{"formula": "monoclinic thallium tin lead sulfide (Tl₂SnPbS₃)", "sg": "#8", "xc": "r²SCAN", "unit cell dimension a [Å]": 13.86, "cell length b [Å]": 4.136, "c [Å]": 6.926, "calculated density [g/cc]": 6.985, "mean NN distance [Å]": 2.734, "angle between the a and c axes of the conventional cell [°]": 95.91}
{"formula": "hexagonal ordered GaTe₀.₅S₀.₅", "sg": "#186", "case": "biaxially strained by +0.8% in the (0001) plane", "xc": "MACE-MPA-0+D3(BJ) (machine-learned potential)", "elastic strain energy [meV per atom]": 0.723, "mean in-plane stress (negative in compression) [GPa]": 0.559}
{"formula": "rhombohedral ordered Ge₀.₂₅Si₀.₇₅", "sg": "#148", "case": "biaxially strained by +1% in the (0001) plane", "xc": "r²SCAN", "elastic strain energy [meV per atom]": 2.201, "mean in-plane stress (negative in compression) [GPa]": 1.863}
{"formula": "trigonal indium gallium aluminum phosphide (In₄GaAlP₆)", "sg": "#156", "xc": "PBEsol", "average electron effective mass [mₑ]": 0.11}
{"formula": "trigonal strontium cobalt oxide (SrCoO₂)", "sg": "#152", "xc": "PBEsol", "mean density of states in a window of roughly ±0.4 eV centred on E_F [states/eV per atom]": 0.558, "degree of spin polarisation around E_F [%]": -82.53, "maximum zone-centre phonon frequency ω_max of the modelled cell [cm^-1]": 610.0, "largest atomic spin magnetic moment [μB]": 2.274}
{"formula": "tetragonal zirconium platinum arsenide (ZrPt₅As)", "sg": "#123", "xc": "PBEsol", "ρ(300 K) [uOhm cm]": 52.7}
{"formula": "MgHgO2", "sg": "R-3m", "xc": "HSE06", "bulk elastic modulus [GPa]": 103}
{"formula": "monoclinic GeTe₂", "sg": "#14", "xc": "vdW-DF3-opt1", "average volume per atom [Å³/atom]": 30.7}
{"formula": "LiCN", "sg": "Pmmn", "xc": "PBEsol", "average volume per atom [Å³/atom]": 11.4, "experiment": "LiCN (Pnma): volume 17.69 Å³/atom (diffraction)"}
{"formula": "hexagonal copper germanide (Cu₂Ge)", "sg": "#189", "xc": "PBEsol", "average volume per atom [Å³/atom]": 12.9}
{"formula": "Hf3SnO8", "sg": "P-43m", "xc": "r²SCANh", "calculated minimum direct band gap [eV]": 5.663}
{"formula": "rhombohedral zirconium telluride (ZrTe₂)", "sg": "#166", "case": "[11-20] axis strained uniaxially by +2.4%", "xc": "r²SCAN+D3(BJ)", "remark": "without LO-TO splitting", "top zone-centre optical mode [cm^-1]": 211}
{"formula": "TiTaNb2", "sg": "F-43m", "xc": "PBEsol", "remark": "without LO-TO splitting", "top zone-centre optical mode [cm^-1]": 213}
{"formula": "scheelite-type LuVO4", "sg": "I41/a", "case": "+1.2% biaxial strain in the (110) plane", "xc": "PBEsol", "elastic strain energy [meV per atom]": 2.278, "mean in-plane stress (negative in compression) [GPa]": 2.727}
{"formula": "monoclinic cesium potassium palladium oxide (CsKPdO₂)", "sg": "#12", "xc": "HISS", "average volume per atom [Å³/atom]": 18.8}
{"formula": "tetragonal cesium silver iodide (Cs₂AgI)", "sg": "#123", "xc": "SevenNet-l3i5 (machine-learned potential)", "formation enthalpy [eV per atom]": -0.74}
{"formula": "RbTaO3", "sg": "Pm-3m", "xc": "DD-r²SCANH", "calculated minimum direct band gap [eV]": 4.442}
{"formula": "tetragonal CdCu₂SiSe₄", "sg": "#121", "xc": "BEEF-vdW", "average volume per atom [Å³/atom]": 23.7}
{"formula": "tetragonal LaBiCu₂O₂Te₂", "sg": "#99", "xc": "PBEsol", "remark": "without LO-TO splitting", "top zone-centre optical mode [cm^-1]": 398}
{"formula": "LN-type ZnTiO₃", "case": "[1-100] axis strained uniaxially by +1.6%", "xc": "PBEsol", "elastic strain energy [meV per atom]": 1.708, "uniaxial stress (tension positive) [GPa]": 3.307}
{"formula": "cubic Li-Ta-Ir-Al compound LiTaIrAl", "sg": "#216", "xc": "PET-MAD-S 1.6 (machine-learned potential)", "bulk elastic modulus [GPa]": 186}
{"formula": "hexagonal zirconium titanium carbide (Zr₂TiC)", "sg": "#187", "xc": "LDA", "mean density of states in a window of roughly ±0.2 eV centred on E_F [states/eV per atom]": 0.684}
{"formula": "cubic Hf-Ir compound HfIr₇", "sg": "#225", "xc": "r²SCAN", "calculated density [g/cc]": 21.47, "mean NN distance [Å]": 2.752, "unit cell dimension a [Å]": 7.783, "average of the 12 shortest interatomic distances from the Hf site [Å]": 2.752}
{"formula": "hexagonal ScPo", "sg": "#194", "xc": "optB88-vdW", "lowest zone-center optical phonon frequency (negative if imaginary) [cm^-1]": 86.76}
{"formula": "tetragonal Ta-Pt compound TaPt", "sg": "#123", "xc": "PBEsol", "⟨ρλ⟩ (orientational average) [10⁻¹⁶ Ω m²]": 8.412, "resistivity–mean free path product in the basal plane [10⁻¹⁶ Ω m²]": 8.046, "c-axis resistivity–mean free path product [10⁻¹⁶ Ω m²]": 9.252, "Poisson's ratio (Voigt–Reuss–Hill average)": 0.293, "isotropic aggregate V_P [km/s]": 4.766, "isotropic aggregate V_S [km/s]": 2.579}
{"formula": "tetragonal Sc-Zr-Au compound Sc₂Zr₂Au", "sg": "#139", "xc": "HSE06", "calculated E_gap [eV]": 0.00}
{"formula": "tetragonal Zr-Au-In compound Zr₄AuIn₃", "sg": "#123", "xc": "SevenNet-l3i5 (machine-learned potential)", "remark": "without LO-TO splitting", "top zone-centre optical mode [cm^-1]": 146}
{"formula": "tetragonal lithium magnesium aluminum selenide (LiMg₂AlSe₄)", "sg": "#82", "xc": "PBEsol", "stiffness matrix element C33 [GPa]": 56.55, "stiffness matrix element C44 [GPa]": 22.04, "Poisson's ratio (Voigt–Reuss–Hill average)": 0.335, "isotropic aggregate V_P [km/s]": 4.400, "isotropic aggregate V_S [km/s]": 2.191, "θ_D^el [K]": 252.4}
{"formula": "Ti2InGa", "sg": "P4/mmm", "xc": "PBEsol", "remark": "without LO-TO splitting", "top zone-centre optical mode [cm^-1]": 265}
{"formula": "rhombohedral InB₄P₅", "sg": "#160", "xc": "SOGGA", "calculated E_gap [eV]": 0.00}
{"formula": "Sc4S4TeSe", "sg": "Imm2", "xc": "PBEsol", "lowest zone-center optical phonon frequency (negative if imaginary) [cm^-1]": -57.29, "ε_∞ (isotropic average)": 6.054, "zero-frequency electronic refractive index (directional average)": 2.461}
{"formula": "Ti2SiO", "sg": "R3m", "xc": "PBEsol", "lowest zone-center optical phonon frequency (negative if imaginary) [cm^-1]": 159.1}